DFT results

formula, space group, system, theory, remark, result, measured
trigonal S1 Se7 W4, #156, "neutral Se-site vacancy (site 3 of 7), 36-atom cell, μ_i = μ_i(pure element)", MACE-MPA-0+D3(BJ) (machine-learned potential), -, energy of formation 3.0 eV, -
AlB2-type ZrB2, P6/mmm, "(11-20) surface, 7.8 Å film", DFT (PBE), doubtful: it includes the strain energy of another functional's geometry, surface energy per unit area 3.4 J m⁻², -
hexagonal boron nitride (BN), #187, -, hybrid DFT (HSE06), -, calculated smallest direct gap 5.844 eV, "BN (hexagonal (layered), P63/mmc): smallest direct gap = 6.42 eV (film, 300 K, photocurrent excitation spectroscopy)"
rhombohedral bismuth monophosphide (BiP), #160, "(11-20) surface, 10.2-Å-thick slab", DFT (PBEsol), -, valence band maximum below the vacuum level 4.5 eV, -
MoSeTe, P63mc, "sheet, 2 layers", r²SCAN+rVV10, doubtful, electron affinity χ 5.0 eV, -
CaAgNiP2, I-4m2, "(100) surface, 6.1 Å film", DFT (PBEsol), -, E_vac − E_F 4.1 eV, -
(100)-oriented cubic germanium(II) telluride surface, -, 6.0-Å-thick slab, DFT (r2SCAN), -, electron affinity χ 3.5 eV, "GeTe (R3m): electron affinity = 4.2 eV (2e+20 carriers per cm³, from Al-Al2O3-GeTe junction, tunnelling)"
SiSe2, Ibam, "neutral Se-on-Si antisite, 36-atom cell, Se-rich", PBE+D3(BJ), -, energy of formation 1.5 eV, -
ZnGeSb2, P-4m2, "sheet, 1 layer", rev-vdW-DF2, -, DOS near E_F (about ±0.2 eV) 0.278 states/eV per atom, -
(001)-oriented orthorhombic As4 Ca3 In2 surface, #58, 6.5-Å-thick slab, DFT (PBEsol), -, surface energy per unit area 0.9 J m⁻², -
orthorhombic Cd1 S1 Se2 Te1 Zn3, #35, -, Stillinger-Weber (force field), -, volume 25 Å^3/atom, -
HfZr3O8, Amm2, "neutral O vacancy (site 4 of 6), 24-atom cell, from the pure elements", DFT (PBEsol), doubtful, energy of formation 6.3 eV, -
AgInAsCl, P3m1, -, DFT (PBEsol), -, bulk elastic modulus 43 GPa, -
cubic Ca4 Cl5 F3, #215, -, DFT (PBEsol), -, E_f -2.8 eV atom⁻¹, -
orthorhombic ditantalum pentoxide (Ta₂O₅), #65, "(010) surface, 13.1-Å-thick slab", DFT (PBE), -, average distance from each atom to its closest neighbor 1.943 Å; film thickness measured between the outermost atomic centers 11.11 Å; minimum interatomic distance 1.893 Å, -
orthorhombic Ir1 Si2 Ta1, #31, -, DFT (PBEsol), -, DOS near E_F (about ±0.2 eV) 0.400 states/eV per atom, -